Computed values

EuZn₂CSe [P3m1], -3% biaxial strain in the (0001) plane, other dimensions held | PBE | largest on-site spin moment 6.558 Bohr magnetons | energy difference ΔE with respect to the unstrained lattice 18.63 meV per atom | avg. in-plane stress (+ = tension) -5.755 GPa
HfVTi₂O₈ [Cmm2] | PBE | largest on-site spin moment 0.718 Bohr magnetons
BaMnPAs [I4/mmm] | PBE | largest on-site spin moment 3.095 Bohr magnetons
MnReO₃F₂ [Cmcm] | PBE+U | largest on-site spin moment 4.630 Bohr magnetons
Mn₂MgF₆ [P3̄m1] | PBEsol (remark: not the ground state) | largest on-site spin moment 4.491 Bohr magnetons
KCrS2 [R-3m] | PBEsol | largest on-site spin moment 2.900 Bohr magnetons [experiment: ordered moment 3.04 μB (powder, for Cr, neutron diffraction)]
Eu₂Cu₁₂Zn₃Ga₂ [R3̄m] | PBE+U | largest on-site spin moment 6.710 Bohr magnetons
LiFePO₄ (lithium iron phosphate) [Pnma] | rSCAN | largest on-site spin moment 3.659 Bohr magnetons [experiment: ordered moment 4.09 μB (olivine, orthorhombic, for Fe, quoted from earlier work)]
Nb₂TiVO₈ [Cm], -1.6% biaxial strain in the (001) plane | HSE06 | largest on-site spin moment 1.395 Bohr magnetons
Gd₂Ni₇P₄ [Pmn2₁] | PBE+U | largest on-site spin moment 6.890 Bohr magnetons
cubic SRO | PBE (remark: doubtful) | largest on-site spin moment 0.913 Bohr magnetons [experiment: SrRuO3 (perovskite, Pnma): ordered moment 1.4 μB (for Ru, neutron diffraction)]
maricite sodium manganese phosphate, -1.5% biaxial strain in the (100) plane | r2SCAN (remark: not the ground state) | largest on-site spin moment 4.205 Bohr magnetons | energy difference ΔE with respect to the unstrained lattice 2.380 meV per atom | avg. in-plane stress (+ = tension) -2.171 GPa
LiGdMo₂O₈ (lithium gadolinium molybdate) [P2/c] | PBE+U | largest on-site spin moment 6.840 Bohr magnetons
Eu₂BO₃Br [P2₁/c] | PBE+U | largest on-site spin moment 6.730 Bohr magnetons
HfNbTi2O8 [Cmm2] | HSE06 | largest on-site spin moment 0.541 Bohr magnetons
Li₂Cr₃VO₈ [C2/m] | PBE+U | largest on-site spin moment 2.920 Bohr magnetons